Computed values

Formula; Symmetry; System; experiment; Theory; Remark; Result
Cr2TiNbHf2N6; No. 5; -; -; HSE06; -; formation energy -1.30 eV per atom
TaVNi6; No. 65; +1% uniaxial strain along [100]; -; r2SCAN; -; lowest zone-centre optic mode frequency (negative when imaginary) 114.7 cm^-1
ZnCd2Al2Se6; No. 1; -; -; PBEsol; -; calculated VBM–CBM gap 1.48 eV
TiV5Sb2; No. 115; -; -; HSE06; without LO-TO splitting; top zone-centre optical mode 350 cm^-1
ZrCo2P2; I4/mmm; -; -; SOGGA; -; cell volume per atom 12.3 Å3/atom
TiW5Al2C4; No. 156; -; -; PBEsol; -; "electronic DOS in a window of about ±0.4 eV centered on the Fermi energy 0.590 states/eV per atom; isotropic shear modulus μ (Hill approximation) 113.8 GPa; isotropic Young's modulus in the Voigt–Reuss–Hill (VRH) scheme 294.8 GPa; stiffness matrix element C11 384.6 GPa; stiffness matrix element C12 165.1 GPa; stiffness matrix element C13 169.4 GPa"
Ru2Cu3; No. 139; -; -; MACE-MPA-0 (machine-learned potential); -; cell volume per atom 12.8 Å3/atom
InGaTe3; No. 36; -; -; PBEsol+D3(BJ); -; calculated VBM–CBM gap 0.25 eV
Pd2GeSb; No. 26; on the lattice of Rh2GeSb; -; r2SCAN; -; "electron-phonon coupling strength λ 0.589; mean free path le of conduction electrons at 300 K 5.376 nm"
Nb4TeS; No. 74; -; -; r²SCAN+rVV10+SOC; -; formation energy -0.59 eV per atom
SrAu2PdGe; No. 44; -; -; r²SCAN+SOC; -; formation energy -0.60 eV per atom
cassiterite (tin(IV) oxide); -; -4.5% uniaxial strain along [110]; unstrained SnO2 (P42/mnm): volume = 11.97 Å³/atom (diffraction); mBEEF; -; cell volume per atom 11.8 Å3/atom
LaMnFeSn2; No. 119; -; -; HSE03; not the ground state; magnetic moment per atom 1.42 μ_B/atom
CaSc2Te3; No. 164; on the lattice of CaY2Te3; -; vdW-DF-C09; -; electronic DOS in a window of about ±0.2 eV centered on the Fermi energy 0.498 states/eV per atom
SrMn2Sb2; No. 164; -; -; r2SCAN; "not the ground state; doubtful: it relaxed to a cell whose proportions differ from the given one's by over 8%"; "electronic DOS in a window of about ±0.2 eV centered on the Fermi energy 0.235 states/eV per atom; spin polarization near the Fermi level -58.51 %; maximum atom-resolved spin moment 4.584 μ_B"
Ge2LaNbO6; No. 146; -; -; HSE06; doubtful; hole eff. mass (directional harmonic avg.) 1.835 m_e
Li2MgCdAs2; No. 115; -; -; PET-MAD-S 1.6+D3(BJ) (machine-learned potential); -; cell volume per atom 19.5 Å3/atom
HfSeTe; No. 156; -; -; rVV10; -; "electronic DOS in a window of about ±0.2 eV centered on the Fermi energy 0.182 states/eV per atom; mean Fermi velocity ⟨vF⟩ 3.189 10⁵ m/s"
CsNaPo; No. 129; -; -; r²SCAN+SOC; -; calculated VBM–CBM gap 1.26 eV
alpha-Zn2V2O7; C2/c; +3% biaxial strain in the (001) plane, other dimensions held; -; LDA+U; -; calculated VBM–CBM gap 2.88 eV
ZnMoO4 (zinc molybdenum oxide); No. 88; at 8 GPa; ZnMoO4 (wolframite, P2/c) at ambient pressure: band gap = 3.22 eV; HSE06; -; calculated VBM–CBM gap 3.06 eV
Nb6VAl; No. 200; -; -; PBEsol; -; formation energy -0.10 eV per atom
ScRhGa5; No. 123; -; -; HSE06; without LO-TO splitting; top zone-centre optical mode 265 cm^-1
Co2B (dicobalt boride); No. 140; +1.6% biaxial strain in the (001) plane, other dimensions held; unstrained Co2B (Al2Cu type, I4/mcm): saturation moment per atom = 0.507 μB (bulk magnetic measurements); AM05+SOC; -; magnetic moment per atom 0.68 μ_B/atom